First-principles data

At the G₀W₀@r2SCAN level, barium beryllium oxide (BaBeO2) (No. 64) (start: r²SCAN) shows a smallest vertical quasi-particle gap at the G₀W₀ level with an r²SCAN reference of 6.52 eV and a r2SCAN-based G0W0 direct–fundamental gap difference of 0.13 eV. At the DFT-r2SCAN level, the (0001) surface plane of Sc3Hf6Ti3AsTe23 (No. 143) shows an E_surf of 0.1 J/m2. According to r2SCAN with the RPA's correction, zirconium aluminum silicide (ZrAl2Si) (No. 119) has a RPA-corrected mean E_vac for a set of vacancies of 0.72 eV. According to r2SCAN+rVV10, lithium strontium cadmium arsenide (Li2SrCdAs2) (No. 156) has a hydrogenic donor binding energy of 3.7 meV, a hydrogenic donor radius of 102.1 Å and an effective static dielectric constant seen by a point charge of 19.0. According to DFT-HSE06, TlInS2 (R-3m) has a theoretical minimum direct band gap of 1.87 eV, a theoretical density of 6.56 g/cm^3 and an energy relative to competing phases of 26 meV per atom. Experiment gives TlInS2 (layered, C2/c) a smallest direct gap of 2.58 eV (10 K, absorption and reflection spectroscopy). According to DFT-r2SCAN, CaPtSn2 intermetallic (No. 71) has a theoretical density of 8.11 g/cm^3, an energy relative to competing phases of 13 meV per atom, a cohesive energy E_c of 4.33 eV per atom and a total DOS at the Fermi energy of 0.34 per eV per atom. At the r2SCAN, with faces that a learned potential relaxed and DFT didn't level, Sc3C2Cl (No. 194) shows an E_f (5 nm NP, from slabs relaxed by MLIP, not DFT) of -1.036 eV per atom. According to r2SCAN+rVV10, In3SeS4 (No. 8) has an average volume per atom of 25 Å3/atom. At the DFT-r2SCAN level, the (01-12) surface plane of rhenium cobalt silicide (Re3CoSi4) (No. 146) (no spin) shows an E_surf of 2.4 J/m2. At the r2SCAN+rVV10 level, K2Ca2YCu4Sn4 (No. 166) shows a net spin moment of 0.0 Bohr magnetons per atom. According to band alignment in G0W0 (on r2SCAN's bands), the (010) surface of Ba12Ga3AlTe2O24 (Amm2) has an ionisation energy of the most stable surface (G₀W₀) of 4.43 eV and an EA (G0W0) of -0.10 eV. At the DFT-r2SCAN level, magnesium platinum germanide (Mg2Pt4Ge) (No. 123) shows a theoretical energy band gap of 0.0 eV.